r2SCANh gives Sr16Rh8Ta7SbO48 [I4/m] a calculated band gap with SOC of 2.29 eV, a density of 7.32 g/cm^3 and an E_compound − E_competing phases of 3 meV atom⁻¹.

DFT (r2SCAN) gives the (001) surface of Sc2MgRh4Ge3 [P-4m2] (remark: perhaps lowered by a distortion) a surface energy of 1.2 J m-2.

r2SCAN+rVV10 gives MnYRbTe3 [Cmcm, no. 63] an elongation of the equilibrium morphology of 1.074, a flatness of the Wulff polyhedron of 1.66, a Wulff area fraction of the main facet family of 35 %, a mean specific surface energy of the Wulff polyhedron of 0.42 J m-2, a ΔEf (5 nm particle) of -1.188 eV/atom and a sphericity Ψ of the equilibrium particle shape of 0.87.

hybrid DFT (HSE06) gives Cd(C6H4N5)2·2H2O [P21/c, no. 14] a calculated E_gap of 4.4 eV.

r2SCAN+rVV10 gives the (210) surface of PaScTc2 [Fm-3m] a surface energy of 2.1 J m-2.

DFT (r2SCAN) gives the (105) surface plane of CaSi2 (calcium disilicide) [I41/amd, no. 141] a surface energy of 0.8 J m-2.

DFT (r2SCAN) gives a Nb5Se4(110) slab [I4/m, no. 87] a surface energy of 0.6 J m-2.

the study of a defect in HSE06 (with r2SCAN's lattice and size correction) gives a tantalum-for-bismuth substitution (TaBi) in Mo3Bi10O24 [C2, no. 5] a depth of the defect donor level from the conduction band edge (HSE06 hybrid functional) of 0.99 eV and a HSE06-calculated depth ΔE of the deepest defect level from the closer of Ec and Ev of 0.99 eV.

r2SCAN+U gives the (20-1) surface of SrLaNiTaO6 [Cm] (remark: may be polar) a surface energy of 1.3 J m-2.

r2SCAN+rVV10 gives Sc3As2Se [P-3m1, no. 164] a net spin moment of 0.0 μ_B/atom.

Measurements on AgAlO2 (P63/mmc) find a volume of 11.09 Å³/atom (diffraction). DFT (r2SCAN) predicts that delafossite AgAlO2 [R-3m] has a cell volume per atom of 11 A^3/atom.

hybrid DFT (HSE06) gives Mg2InCr3S8 [R-3m] a calculated Eg^dir of 2.74 eV.